First-principles data

crystal; space group; case; theory; remark; result; observed
ScZnIn; F-43m; -; SevenNet-l3i5 (machine-learned potential); -; volume 22.0 Å³/atom; -
IrAsTe; Pmn21; -; optB86b-vdW; -; "shear modulus (VRH average) 76.58 GPa; Hill Young's modulus E_H 193.5 GPa; isotropic Poisson ratio (VRH) 0.264; polycrystalline longitudinal sound velocity 4.778 km s⁻¹; polycrystalline shear wave velocity 2.707 km s⁻¹; Debye temperature (elastic) 325.3 K"; -
Sb2 Se1; P4/nmm; -; r²SCAN+D3(BJ); -; calculated VBM–CBM gap 0.00 eV; -
MnPd8; I4/mmm; -; r²SCAN+rVV10; -; net spin moment 0.75 μB/atom; -
Mo1 Nb1 O4; P4̄2₁m; -; CHGNet 0.3.0 (machine-learned potential); "doubtful: it relaxed to a cell whose proportions differ from the given one's by over 8%; without LO-TO splitting"; highest optical phonon frequency at Γ 687 cm⁻¹; -
chalcopyrite silver gallium diselenide; -; -; GAM; -; volume 27.5 Å³/atom; volume 24.26 Å³/atom (diffraction)
Cd4 Hg1 S1 Se4; R3m; -; PET-MAD-S 1.6 (machine-learned potential); -; volume 28.3 Å³/atom; -
Al6P3AsSb2; P3m1; -0.5% uniaxial strain along [0001]; DFT-HSE06; -; calculated direct band gap 0.769 eV; -
Ca1 Pt3 Sr1 Zn1; R3m; uniaxial [11̄00] strain of +0.75%; DFT-r2SCAN; -; frequency of the lowest Γ-point optical mode (negative values denote imaginary frequencies) 75.71 cm⁻¹; -
Ba1 Cu2 S4 Si1; I4̄2m; -; MACE-MPA-0 (machine-learned potential); -; "shear modulus (VRH average) 10.91 GPa; Hill Young's modulus E_H 30.67 GPa; C11 74.60 GPa; C12 72.26 GPa; C13 43.38 GPa; C33 52.68 GPa"; -
Ni2PdIn; P4/mmm; on the lattice of Ni2AuIn; HSE12s; doubtful; frequency of the lowest Γ-point optical mode (negative values denote imaginary frequencies) 101.3 cm⁻¹; -
Cd2 Pb2 S1 Se3; P3m1; -; DFT-PBEsol; -; E_f -0.43 eV/atom; -
Al3 Ga4 N7; R3m; -; PET-OMAD-S (machine-learned potential); -; "frequency of the lowest Γ-point optical mode (negative values denote imaginary frequencies) 71.38 cm⁻¹; lattice thermal conductivity at room temperature, averaged over x, y and z 102.9 W/mK; phonon thermal conductivity perpendicular to the c-axis at room temperature 122.2 W/mK; c-axis lattice thermal conductivity at room temperature 64.17 W/mK; isotopically pure lattice thermal conductivity κ_pure at room temperature, averaged over x, y and z 112.8 W/mK"; -
S3 Sb4 Se1 Te2; R3m; [112̄0]–[11̄00] shear strain: +5.4%; rVV10; -; "E(ε) − E(0) 6.259 meV per atom; shear component of the stress tensor 1.279 GPa"; -
IrPt3Rh4; R-3m; -; optB88-vdW; -; electronic density of states near the Fermi level (within about 0.2 eV) 1.639 states/eV per atom; -
Co1 Cu2 Ni1 Ru2 Ti6; I4mm; -; DFT-HSE06; -; volume 13.9 Å³/atom; -
Ag3 As1 Se4; P4̄3m; -; r²SCAN+D3(BJ); -; electronic density of states near the Fermi level (within about 0.2 eV) 0.385 states/eV per atom; -
Pb2ZrTiO6; Pm; -; DFT-r2SCAN; -; "mean separation ⟨d⟩ between titanium and its 5 closest neighbors 1.928 Å; mean separation ⟨d⟩ between zirconium and its 5 closest neighbors 2.037 Å"; -
Ga3 In1 P3 Sb1; R3m; under biaxial strain of +0.5% in the (0001) plane; GFN1-xTB (tight binding); -; frequency of the lowest Γ-point optical mode (negative values denote imaginary frequencies) 33.56 cm⁻¹; -
Cu3 Ga3 Se8 Si1; P4̄; -; PET-OMAD-S (machine-learned potential); -; E_f -0.45 eV/atom; -
Mo2 Te6 Zr1; P3̄1m; -; PBEsol+DMFT; -; calculated VBM–CBM gap 0.00 eV; -
ZrHf2Ru3; P4/mmm; -; PET-MAD-S 1.6 (machine-learned potential); -; frequency of the lowest Γ-point optical mode (negative values denote imaginary frequencies) 65.55 cm⁻¹; -
Hg4 Se2 Te3 Zn1; I4̄m2; -; MACE-MPA-0 (machine-learned potential); -; E_f -0.25 eV/atom; -
At1 Cl2 Li3; Imm2; -; HISS; -; incompressibility 21 GPa; -
Ir1 Mg1 Ni1 Zr1; F4̄3m; -; DFT-PBEsol; -; frequency of the lowest Γ-point optical mode (negative values denote imaginary frequencies) 133.6 cm⁻¹; -
Zr4CoPd; P4/mmm; on the lattice of Ti4CoPd; DFT-r2SCAN; doubtful: the cells may be in different spin or electronic states, so their differences needn't come from the stated change; electronic density of states near the Fermi level (within about 0.2 eV) 0.733 states/eV per atom; -
Pb3CdSnS5; R3m; -; DFT-PBEsol; without LO-TO splitting; highest optical phonon frequency at Γ 241 cm⁻¹; -
Hg3ZnS4; Amm2; at 2 GPa; PET-OMat-S (machine-learned potential); -; volume 24.3 Å³/atom; -
Hf2VC2; R-3m; -; DFT-PBEsol; -; "C33 336.9 GPa; C44 24.45 GPa; direction-averaged ω_p 3.831 eV; unscreened plasma energy in the basal plane 3.959 eV; Drude plasma frequency for light polarized along c 3.560 eV; bulk resistivity × MFP, directional mean 12.36 10⁻¹⁶ Ω m²"; -
Cs3 Li3 P2; R3̄m; -; DFT-PBEsol; -; volume 30.7 Å³/atom; -
sodium tellurate(VI) (Na₂TeO₄); I4/mmm; -; RS-DDH; -; calculated direct band gap 5.148 eV; -
In1 O1 Sr3; Pm3̄m; under biaxial strain of +2% in the (001) plane; HSE03; without LO-TO splitting; highest optical phonon frequency at Γ 262 cm⁻¹; -